With DFT-PBEsol, we obtain for Y-substituted Al$_{0.67}$Sc$_{0.33}$N in the zinc blende structure, with an Y cation site fraction of 2.08% (relaxed lattice parameters and positions (zero stress), one Al$_{31}$Sc$_{16}$YN$_{48}$ SQS, no configurational averaging) (remark: not checked against measurements) a lattice constant a of 4.550 Å.
Calculations on rutile TiO$_{2}$ with 1 Ti replaced by La and 1 interstitial hydrogen in a supercell of 16 formula units (most stable of the configurations tested, unstressed P1 structure, axes as in ideal rutile with a ≤ b) with DFT (LDA) (remark: not checked against measurements; the rutile cell is partly reconstructed; the rutile cell can't hold a distortion that may lower it) yield a lattice constant a of 4.543 Å, a lattice constant b of 4.640 Å, a lattice constant c of 2.982 Å, a volume per formula unit of 31.43 Å³ and a largest deviation of a cell angle from 90° of 0.9 degrees.
Calculations on GaP (space group F$\bar{4}$3m, cubic) with DFT-PBEsol yield a lattice constant a of 5.441 Å. Experiment gives GaP (F-43m) a = 5.44 Å (zincblende, 298 K).
Calculations on rutile TiO2 with 1 Y for Ti and 1 P for Ti in 8 formula units (lowest arrangement found, stress-free, space group P1, the ideal rutile cell's axes a ≤ b) with r2SCAN+rVV10 (remark: not checked against measurements) yield a lattice constant a of 4.625 Å, a lattice constant b of 4.741 Å, a lattice constant c of 3.019 Å, a volume per formula unit of 33.06 Å³ and a largest deviation of a cell angle from 90° of 2.0 degrees.
Calculations on rutile TiO2 with 1 Ga for Ti and 1 interstitial Li in 8 formula units (lowest arrangement found, stress-free, space group P-1, the ideal rutile cell's axes a ≤ b) with r2SCAN+rVV10 (remark: not checked against measurements) yield a lattice constant a of 4.555 Å, a lattice constant b of 4.688 Å, a lattice constant c of 2.940 Å, a volume per formula unit of 31.39 Å³ and a largest deviation of a cell angle from 90° of 0.3 degrees.
Calculations on wurtzite AlN with 8.33% Zn and 8.33% Si on the cation sublattice ((0001) epitaxial film, -2% biaxial strain, alloy modeled by one Al$_{40}$Zn$_{4}$Si$_{4}$N$_{48}$ SQS) with DFT (LDA) (remark: not checked against measurements) yield a lattice constant a of 3.022 Å and a lattice constant c of 5.016 Å.
With DFT-PBEsol, we obtain for polar orthorhombic (Pca21) Hf0.5Zr0.5O2 with V on 12.5% of the cation sites and N on 6.25% of the anion sites (stress-free, one quasi-random Hf14Zr14V4O60N4 cell) (remark: not checked against measurements) a lattice constant a of 5.287 Å, a lattice constant b of 5.005 Å and a lattice constant c of 5.047 Å.
With DFT-r2SCAN, we obtain for LiTaO$_{3}$ (space group R3c, rhombohedral) (LiNbO$_{3}$ prototype) a lattice constant a of 5.136 Å and a lattice constant c of 13.798 Å. As measured, LiTaO3 (R3c) has a = 5.151, c = 13.775 Å (synchrotron powder X-ray diffraction).
Calculations on vacancy-compensated Si-doped GaN in the layered hexagonal phase, kept flat, with 6.25% Si and 2.08% vacancies per cation site (relaxed lattice parameters and positions (zero stress), one Ga$_{44}$Si$_{3}$N$_{48}$ SQS, no configurational averaging) with r2SCAN+rVV10 (remark: not checked against measurements) yield a lattice constant a of 3.276 Å and a lattice constant c of 4.712 Å.
With DFT-PBEsol, we obtain for wurtzite GaN with 8.33% Mg and 8.33% Hf on the cation sublattice ((0001) epitaxial film, -2% biaxial strain, alloy modeled by one Ga$_{40}$Mg$_{4}$Hf$_{4}$N$_{48}$ SQS) (remark: not checked against measurements) a lattice constant a of 3.169 Å and a lattice constant c of 5.269 Å.
Calculations on Be-doped rocksalt AlN with 12.5% cation substitution and charge-compensating vacancies on 4.17% of the nitrogen sites (relaxed lattice parameters and positions (zero stress), one Al$_{42}$Be$_{6}$N$_{46}$ SQS, no configurational averaging) with DFT-r2SCAN (remark: not checked against measurements) yield a lattice constant a of 4.030 Å.
With DFT-PBEsol, we obtain for cubic rocksalt (B1) AlN with magnesium and titanium substituting 12.5% and 12.5% of the cations, respectively (relaxed lattice parameters and positions (zero stress), one Al$_{36}$Mg$_{6}$Ti$_{6}$N$_{48}$ SQS, no configurational averaging) (remark: not checked against measurements) a lattice constant a of 4.104 Å.
With DFT-r2SCAN, we obtain for cubic rocksalt (B1) GaN with zinc and niobium substituting 16.7% and 8.33% of the cations, respectively (relaxed lattice parameters and positions (zero stress), one Ga$_{36}$Zn$_{8}$Nb$_{4}$N$_{48}$ SQS, no configurational averaging) (remark: not checked against measurements) a lattice constant a of 4.272 Å.
With DFT-r2SCAN, we obtain for AgO (space group P42/mmc) a lattice constant a of 3.234 Å and a lattice constant c of 5.547 Å.
Calculations on layered hexagonal (held flat) Ga0.75Sc0.25N with Al on 33.3% of the cation sites (stress-free, one quasi-random Ga20Al16Sc12N48 cell) with DFT (LDA) yield a lattice constant a of 3.384 Å and a lattice constant c of 4.369 Å.
Calculations on Hf2PbC (space group P63/mmc) with RPBE yield a lattice constant a of 3.4029 Å and a lattice constant c of 14.8657 Å. In the lab, it shows a = 3.358 Å (powder).